DFT results

CuPt₃(110) in P4/mmm, d_slab = 3.9 Å / r2SCAN meta-GGA (remark: doubtful) / density of states N(E) averaged over approximately EF ± 0.2 eV 1.605 states/eV per atom
PtIrTi(11-20) in P6₃/mmc, d_slab = 8.7 Å / DFT (PBEsol) / density of states N(E) averaged over approximately EF ± 0.2 eV 0.684 states/eV per atom
YMg₂As₂ in P-3m1 / r²SCAN+D3(BJ)+SOC / density of states N(E) averaged over approximately EF ± 0.2 eV 0.317 states/eV per atom
AlFeGe(001) in P4/nmm, d_slab = 21.9 Å / rev-vdW-DF2 / density of states N(E) averaged over approximately EF ± 0.2 eV 0.564 states/eV per atom
Al₂PdLa₂ in C2/m / HSE06 hybrid DFT / density of states N(E) averaged over approximately EF ± 0.2 eV 0.615 states/eV per atom
AgCu4 in P4/nmm, (101) surface, 10.7 Å film / DFT (PBEsol) / density of states N(E) averaged over approximately EF ± 0.2 eV 0.311 states/eV per atom
Pt2Pd3Zn2, (100) film, about 13 Å thick (on the ordered crystal's own axes), with Ni for the outermost Pd / HSE06 hybrid DFT / density of states N(E) averaged over approximately EF ± 0.2 eV 0.306 states/eV per atom / spin polarization near the Fermi level -7.94 % / maximum local spin moment 1.005 μB
NiPuC₂ in Amm2 / r2SCAN meta-GGA / density of states N(E) averaged over approximately EF ± 0.2 eV 0.717 states/eV per atom / avg. Fermi velocity vF 1.646 10⁵ m/s / spin polarization near the Fermi level 60.90 % / maximum local spin moment 4.999 μB
AlCo₄Ti₅(110) in P4/mmm, d_slab = 4.1 Å / DFT (PBEsol) / density of states N(E) averaged over approximately EF ± 0.2 eV 0.972 states/eV per atom / maximum local spin moment 0.000 μB
IrRhAl4 in C2/m, (010) surface, 5.4 Å film / HSE06 hybrid DFT (remark: doubtful) / density of states N(E) averaged over approximately EF ± 0.2 eV 0.461 states/eV per atom
Sc4InSnC2 in P-6m2 / DFT (PBEsol) / density of states N(E) averaged over approximately EF ± 0.2 eV 0.481 states/eV per atom / arithmetic mean of the Voigt and Reuss shear moduli 61.94 GPa / Young's modulus E in the Hill approximation 152.6 GPa / elastic tensor component C11 194.0 GPa / elastic tensor component C12 61.47 GPa / elastic tensor component C13 39.93 GPa
ZnIr₆Ti₅(001) in Immm, d_slab = 18.5 Å / HSE06 hybrid DFT / density of states N(E) averaged over approximately EF ± 0.2 eV 0.492 states/eV per atom
MoFePtNi, (100) film, about 7 Å thick, with Mn for the outermost Fe / optPBE-vdW (remark: doubtful) / density of states N(E) averaged over approximately EF ± 0.2 eV 1.000 states/eV per atom / spin polarization near the Fermi level -14.47 % / maximum local spin moment 3.615 μB
Ir₃FeRu, (001) slab, film thickness ~10 Å, plane indexed on the ordered lattice, Pd replacing the outermost Ir atoms / vdW-DF-C09 / density of states N(E) averaged over approximately EF ± 0.2 eV 1.262 states/eV per atom / spin polarization near the Fermi level 8.07 % / maximum local spin moment 1.974 μB
SnPdU in P6₃/mmc / HISS / density of states N(E) averaged over approximately EF ± 0.2 eV 0.272 states/eV per atom / spin polarization near the Fermi level -7.54 % / maximum local spin moment 2.505 μB; vs expt.: SnPdU (antiferromagnetic phase, P63mc): ordered moment 2 μB (for U)
RhCaSb₂ in P4/nmm / DFT (PBEsol) (remark: doubtful) / density of states N(E) averaged over approximately EF ± 0.2 eV 0.671 states/eV per atom
AgBa₂Si, (11-20) slab, with a thickness of about 9 Å, orientation given in the ordered crystal's own axes / r2SCAN meta-GGA (remark: doubtful: a missing or small moment may come from starting with too little spin, or none) / density of states N(E) averaged over approximately EF ± 0.2 eV 0.623 states/eV per atom
Zn₃Hf₂(001) in Cmcm, d_slab = 4.2 Å / DFT (PBEsol) / density of states N(E) averaged over approximately EF ± 0.2 eV 1.249 states/eV per atom
Au₂CaSi₂(100) in I4/mmm, d_slab = 12.9 Å / HSE12+SOC / density of states N(E) averaged over approximately EF ± 0.2 eV 0.310 states/eV per atom
SnIn₂Ni₆Sb(11-20) in P-6m2, d_slab = 8.3 Å / HSE06 hybrid DFT / density of states N(E) averaged over approximately EF ± 0.2 eV 0.402 states/eV per atom
Al₅Ag₄(100) in I4/mmm, d_slab = 12.8 Å / DFT-LDA / density of states N(E) averaged over approximately EF ± 0.2 eV 0.338 states/eV per atom
ZrHf₂C₃(110) in I4/mmm, d_slab = 9.3 Å / DFT (PBEsol) / density of states N(E) averaged over approximately EF ± 0.2 eV 0.169 states/eV per atom
MoV₁₁(001) in Immm, d_slab = 6.3 Å / DFT (PBEsol) / density of states N(E) averaged over approximately EF ± 0.2 eV 1.575 states/eV per atom
Sc₄SiTe₃ in I4/mmm / DFT (PBEsol) / density of states N(E) averaged over approximately EF ± 0.2 eV 0.462 states/eV per atom / arithmetic mean of the Voigt and Reuss shear moduli 40.42 GPa / Young's modulus E in the Hill approximation 102.1 GPa / elastic tensor component C11 184.0 GPa / elastic tensor component C12 21.46 GPa / elastic tensor component C13 23.92 GPa